Calculated properties

Experiment gives unstrained MnSnO3 (R-3) a volume of 12.02 Å³/atom (diffraction). Calculations on ilmenite-type manganese metastannate [R-3, rhombohedral] (+1.5% biaxial strain in the (0001) plane) with DFT-PBE yield an average volume per atom of 12.6 Å3/atom.